Calculated properties

crystal; space group; case; theory; remark; result; lab value
CH₆BF₄N₃; R3m; -; GAM; -; calculated band-gap energy 5.73 eV; optical gap 6.42 eV (UV transmission cut-off edge)
NiAg₂Mn₂O₆; R3; -; AM05; -; average electron effective mass 1.28 m_e; -
ScIn2YN4; Pmm2; -; RPA@r2SCAN; -; formation energy from the elements -0.80 eV/atom; -
Ca4Fe4P4CN3; I4mm; -; r2SCAN-L; -; electronic density of states near the Fermi level (within about 0.4 eV) 0.442 states/eV per atom; -
Co2Pd2GeSi; P4mm; -; SevenNet-l3i5 (machine-learned potential); -; formation energy from the elements -0.18 eV/atom; -
Ti₃Al₇; C2/m; -; r2SCAN; -; volume per atom 15.6 Å^3/atom; -
Ba₃SrNb₂O₉; P3̄m1; -1.2% uniaxial strain along [11-20]; MS-PBEl; doubtful; directionally averaged hole effective mass (harmonic mean) 1.857 m_e; -
Cs₂PuO₂Br₄; C2/m; -; r2SCAN; -; "directionally averaged hole effective mass (harmonic mean) 1.646 m_e; maximum local spin moment 2.316 μB"; -
C₆H₈O₂; C2/c; at 4 GPa; r2SCAN+D3(BJ); -; volume per atom 7.3 Å^3/atom; C6H8O2 (C2/c) at ambient pressure: volume 9.31 Å³/atom (150 K, diffraction)
YZnGa; Imm2; -; PBEsol; -; volume per atom 19.3 Å^3/atom; -
CaAu₄Sb₂; R3̄m; -; r2SCAN; -; volume per atom 22.7 Å^3/atom; -
La₂NiAlO₆; R3̄; -; r2SCAN; -; net magnetic moment μ 0.10 μB/atom; -
TaCo₂; Fd3̄m; +1.5% biaxial strain in the (001) plane; r2SCAN; -; net magnetic moment μ 1.06 μB/atom; -
Lu₄FeMg₃; P4/mmm; -; PBEsol; -; calculated band-gap energy 0.00 eV; -
Ti₂IrPtNi₂Tl₂; P4̄m2; -; HSE06; -; formation energy from the elements -0.29 eV/atom; -
C13H10N4S5; C2; -; HSE06+D3(BJ); doubtful: it includes the strain energy of another functional's geometry; formation energy from the elements 0.13 eV/atom; -